Computed values

| compound | symmetry | system | measured | theory | remark | result |
|---|---|---|---|---|---|---|
| alpha-Zn2V2O7 | C2/c | - | - | DFT (PBEsol) | doubtful | m_h* (harmonic average over directions) 2.093 m_0 |
| tetragonal LaCrCl2F4 | I4/mmm | biaxial ε_∥ = +2%, (001) plane | - | DFT (LDA) | - | magnetic moment 0.4 μB/atom |
| tetragonal PtLi8 | I4/mmm | biaxial ε_∥ = -3.6%, (001) plane | - | PET-OMAD-S (machine-learned potential) | - | volume per atom 16 Å³ per atom |
| tetragonal Fe6Ga2N | P4/mmm | - | - | PET-OMat-S (machine-learned potential) | - | formation energy -0.1 eV atom⁻¹ |
| orthorhombic LiAg2Cl3 | Cmmm | - | - | hybrid DFT (HSE06) | - | median ħω of optical transitions 9.975 eV |
| hexagonal ZnPbTi4N2 | P-6m2 | - | - | optB88-vdW | - | volume per atom 14 Å³ per atom |
| YZrNO2 | I212121 | at 8 GPa | - | hybrid DFT (HSE06) | - | average electron effective mass 0.54 m_0 |
| orthorhombic CaScIrPt | Amm2 | - | - | TM | - | volume per atom 19 Å³ per atom |
| hcp Ni | P63/mmc | - | Ni (Fm-3m): volume = 10.94 Å³/atom (diffraction) | DFT (PBEsol) | - | volume per atom 10 Å³ per atom |
| Ca2Rh | Fm-3m | - | - | DFT (r2SCAN) | - | near-Fermi-level density of states (DOS, window half-width ≈ 0.2 eV) 0.780 states/eV per atom; average band velocity magnitude at E_F 3.997 10⁵ m/s |
| CuAu-type CuInS2 | - | biaxial ε_∥ = -1.6%, (001) plane | unstrained CuInS2 (chalcopyrite, I-42d): refractive index = 2.6 | rMS-RPBEl | - | photon energy at which the absorption coefficient reaches 10 μm⁻¹ 1.757 eV; reflectivity R(λ = 589 nm) 26.64 %; n(589 nm) 2.890; imaginary refractive index (589 nm) 0.790; n(193 nm) 1.960; imaginary refractive index (193 nm) 1.745 |
| 1T-SiTe2 | P-3m1 | - | - | rVV10 | - | volume per atom 29 Å³ per atom |
| tetragonal Ti4TaC5 | I4/m | pressure: 10 GPa | - | DFT (LDA) | - | near-Fermi-level density of states (DOS, window half-width ≈ 0.2 eV) 0.220 states/eV per atom |
| rhombohedral BaTl2Se2O8 | R-3m | under +1.8% shear between [0001] and [11-20] | - | DFT (r2SCAN) | - | average electron effective mass 0.61 m_0 |
| trigonal BaZnO2 | P3_121 | - | volume = 17.00 Å³/atom (diffraction) | rigid-ion Morse (force field) | - | volume per atom 17 Å³ per atom |
| hexagonal FeGe | P6/mmm | +0.8% uniaxial strain along [11-20] | unstrained FeGe (cubic B20, P213): saturation moment per atom = 0.5 μB | rMS-RPBEl | - | magnetic moment 0.7 μB/atom |